trigonal SiGe (P-3m1) / HSE06 / calculated band gap E_g 0.7 eV [experiment: Si0.5Ge0.5 (alloy, amorphous): optical gap = 1.43 eV (film, hydrogenated a-Si,Ge:H, about 50 at.% Ge, magnetron sputtered, Tauc plot)]
Mn2AsBr (P3m1), at 1 GPa / LDA / calculated band gap E_g 0.0 eV
SiO2 (Cc), -1.2% uniaxial strain along [010] / PBEsol / calculated band gap E_g 5.6 eV [experiment: unstrained SiO2 (phase not stated): band gap = 8.6 eV]
rhombohedral AlNi2Ti2P (R3m) / r2SCANh / calculated band gap E_g 0.9 eV
trigonal MgCd5S5Se (P3m1), at a pressure of 0.5 GPa / PBE / calculated band gap E_g 0.9 eV
GeSb2STe3, freestanding sheet, uniaxial ε = +1.6% along the shortest lattice translation / HSE06 / calculated band gap E_g 0.4 eV
tetragonal TiSnPb2O6 (P4mm) / revPBE / calculated band gap E_g 2.3 eV
trigonal ZnSiN2 (P3m1), biaxially strained by +3.6% in the (0001) plane / PBE+D3 / calculated band gap E_g 0.4 eV
cubic SnCsBr3 (Pm-3m), biaxially strained by +1% in the (110) plane, cell otherwise fixed / PBEsol / calculated band gap E_g 0.3 eV
TaNbO5 (Pm) / PBEsol / calculated band gap E_g 1.8 eV
3C-SiC (F-43m), biaxially strained by -1% in the (001) plane / PBE / calculated band gap E_g 1.3 eV [experiment: unstrained SiC (3C, F-43m): band gap = 2.4 eV (300 K)]
rhombohedral Be2RbBO3F2 (R32), uniaxially strained by -3% along [0001], zero transverse strain / HSE06@PBE / calculated band gap E_g 8.1 eV [experiment: unstrained Be2RbBO3F2 (R32): optical gap = 7.75 eV (UV absorption edge)]